Calculated properties

We ran r2SCAN on TiTaN (P4/nmm) and found that its bulk modulus B_0 is 246 GPa.

We ran r2SCAN on AlYO₃ perovskite and found that its bulk modulus B_0 is 210 GPa. In experiments on it, the bulk modulus is 192 GPa (isothermal equation of state from diffraction to 8.8 GPa).